Computed values

compound & symmetry & case & measured & functional & remark & calculated direct band gap [eV] \\
\hline
CuPt-ordered In₂AsSb & - & (112̄0) surface plane, 8.9 Å thick film & InAs0.50Sb0.50 (alloy, zinc blende, F-43m): band gap 0.11 eV (film, 5 K, magneto-infrared transmission) & GGA-PBE & - & 0.879 \\
InGaPAs & Cm & (010) surface, 4.1 Å film & - & HSE06@PBE & - & 2.578 \\
GaP & - & (110) surface plane, 13.6 Å thick film & bulk GaP (zincblende, F-43m): smallest direct gap 2.78 eV (300 K) & revPBE & - & 1.620 \\
1T-SnSSe & - & free-standing 2D crystal, thickness of 3 layers & - & PBEsol+D3 & - & 0.922 \\
CdTe & - & thin film exposing the (101̄0) face, approx. thickness 12 Å, S instead of the outermost Te & - & GGA-PBE & - & 0.959 \\
Li3Al2GaO6 & P31m & - & - & HSE06@PBE & - & 3.039 \\
hexagonal Ca₃SSe₂ & P6̄m2, #187 & (112̄0) surface plane, 6.1 Å thick film & - & revPBE+D3(BJ) & - & 2.067 \\
orthorhombic Cs₂S₃ & Cmc2₁, #36 & (100) surface plane, 7.6 Å thick film & - & PBE0@PBE & - & 3.561 \\
MgSiO3 & Pnma & (001) surface, 7.2 Å film & bulk MgSiO3 (enstatite, Pbca): band gap 8.8 eV (300 K, normal-incidence specular reflectance) & GGA-PBE & - & 3.242 \\
A-type Lu2O3 & P-3m1 & (0001) surface, 5.7 Å film & bulk Lu2O3 (cubic, Ia-3): band gap 5.8 eV & HSE06@PBE & - & 5.608 \\
OsSe₂ & - & thin film exposing the (001) face, with a thickness of about 9 Å & - & optB88-vdW & - & 0.282 \\
rhombohedral LuGaO₃ & R3c, #161 & - & - & r²SCAN & - & 4.343 \\
trigonal In₂GaAs₃ & P3m1, #156 & - & - & HSEsol & - & 0.348 \\
Na2CoGaO4 & C2/m & (010) surface, 7.3 Å film & - & HSE & doubtful: the step to a band edge, which was taken from another method's bands, may not hold here & 2.626 \\
tetragonal CaLaAlO₄ & I4mm, #107 & (100) surface plane, 9.3 Å thick film & - & HSE06@PBE & - & 4.179 \\
trigonal Al₂NP & P3m1, #156 & (112̄0) surface plane, 5.2 Å thick film & - & HSE & - & 2.480 \\
monoclinic WMoS₂Se₂ & Cm, #8 & - & WMoS2Se2 (alloy, P63/mmc): optical gap 1.74 eV (nanostructure, UV-Vis absorbance) & LDA (VWN) & - & 1.369 \\
corundum-type In₂O₃ & - & (101̄1) surface plane, 9.2 Å thick film & bulk In2O3 (Ia-3): band gap 2.61 eV & PBE0@PBE & - & 2.938 \\
orthorhombic MoSeTe & Pmma, #51 & - & - & HSE06@PBE & - & 1.249 \\
orthorhombic AgInS₂ & - & (010) surface plane, 8.2 Å thick film & bulk AgInS2 (Pna21): band gap 2.01 eV (10 K, photoluminescence) & SCAN & - & 1.605 \\
Si & - & (111) surface plane, hydrogen-terminated film, 15.8 Å thick & bulk Si (Fd-3m): smallest direct gap 3.4 eV (300 K) & GGA-PBE & - & 1.597 \\
monoclinic SnPtSe₄ & P2/m, #10 & free-standing 2D crystal, thickness of 2 layers & - & PBE+D3(BJ) & - & 0.919 \\
zinc-blende GaN & F-43m & (110) surface, 11.0 Å film & bulk GaN (zincblende, F-43m): band gap 3.23 eV (298 K) & PBE+D2 & - & 1.734 \\
monoclinic Sb₄Se₃Te₃ & C2/m, #12 & (010) surface plane, 8.3 Å thick film & - & LDA & - & 0.885 \\